DFT results

PbSrCl4, (11-20) surface slab, thickness ≈ 8 Å, indexed as {110} in the underlying cubic cell, Ge substituted for the outermost Pb / DFT-PBE / E_vac − E_CBM 3.13 eV
In3ScY2N6 (space group C2) / DFT-PBEsol / heat of formation -0.88 eV/atom
Ti2ZrHfN4 (space group Pmmm) / DFT-PBEsol / density of states N(E) averaged over approximately EF ± 0.4 eV 0.392 states/eV per atom
hexacelsian (barium aluminosilicate) (space group P-3), point defect Ga_Si, 1 of 6 replaced / DFT-PBEsol / net magnetic moment of the simulation cell (spin only) 1 Bohr magnetons / maximum spin magnetic moment on a single atom 0.365 Bohr magnetons
fcc indium (110) surface, slab thickness = 6.8 Å / DFT-PBE / WF 3.94 eV; vs experiment: In (I4/mmm): work function = 4.09 eV (polycrystal, photoelectric effect)
rhombohedral graphite (carbon) (space group R-3m), freestanding sheet, thickness 1 layer / rev-vdW-DF2 (remark: doubtful) / WF 4.40 eV; vs experiment: C (graphene, P63/mmc): work function = 4.6 eV (monolayer)
ZnBe3S2Te2 (11-20) surface (space group R3m), slab thickness = 5.8 Å / hybrid DFT (HSE06) / theoretical smallest valence-to-conduction band gap at the same k-point 2.399 eV
L12 Co3W, neutral point defect B_i, 32-atom simulation cell, with respect to the elemental phases / SevenNet-l3i5 (machine-learned potential) / defect formation enthalpy ΔHf 0.19 eV
Ge3Si3N8 (space group P-6), neutral point defect Si_Ge, calculated in a cell of 28 atoms / DFT-PBEsol / average outward breathing displacement of the defect's nearest neighbours -0.084 angstrom / max. displacement of host atoms 0.093 angstrom
WTa2S6 (space group Cm) / PBE+D3(BJ) / heat of formation -1.09 eV/atom
Ge13Si3 (space group Cm), neutral point defect H_i, calculated in a cell of 32 atoms / DFT-PBEsol / max. displacement of host atoms 0.668 angstrom
CoBe (space group Pm-3m) / PW91 / magnetization M 0.10 Bohr magnetons per atom
CoFe3 (space group Cmmm) / MEAM (force field) / V/N 11.6 Å³ per atom
beta-tin(II) telluride (001) surface, slab thickness = 9.4 Å / DFT-PBE (remark: doubtful: it includes the strain energy of another functional's geometry) / E_surf 0.19 J/m²
SnSi3 (space group Pmn2_1), neutral point defect V_Sn, supercell of 32 atoms, under tin-rich conditions / DFT (r2SCAN) / defect formation enthalpy ΔHf 3.35 eV
Ga4P3As (space group Amm2) / DFT-PBEsol / a-axis length 3.887 angstrom / b-axis lattice constant 7.774 angstrom / lattice constant c 10.99 angstrom / ρ 4.468 g/cm^3 / mean NN distance 2.367 angstrom / mean Ga–neighbor distance (4 nearest neighbors) 2.380 angstrom
InAl2P3 (space group P3m1) / PET-OMat-S+D3(BJ) (machine-learned potential) / arithmetic mean of the Voigt and Reuss shear moduli 39.75 GPa / VRH Young's modulus 102.2 GPa / C11 139.7 GPa / C12 53.07 GPa / C13 44.10 GPa / C33 154.7 GPa
MnP2GeSe6 (space group C2) / DFT (LDA) / magnetization M 0.50 Bohr magnetons per atom
TiZr2Se6 (space group C2/m), point defect La_Zr, 1 of 6 replaced / SevenNet-0 (machine-learned potential) (remark: doubtful: it includes the strain energy of another functional's geometry) / substitution energy -0.12 eV
ZrHfC2 (110) surface (space group P4/mmm), slab thickness = 6.9 Å / rev-vdW-DF2 / WF 4.01 eV
In4As3Sb (11-20) surface (space group P3m1), slab thickness = 8.9 Å / DFT-PBE / E_vac − E_CBM 4.05 eV
Zn5HgCd2S8 (space group Pm) / HSE06@PBE / theoretical band gap 2.38 eV
NiPdSi2 (space group Pmn2_1) / DFT (r2SCAN) / density of states N(E) averaged over approximately EF ± 0.4 eV 0.279 states/eV per atom
Al4SbAs3 (space group P-43m) / SevenNet-0 (machine-learned potential) / V/N 25.0 Å³ per atom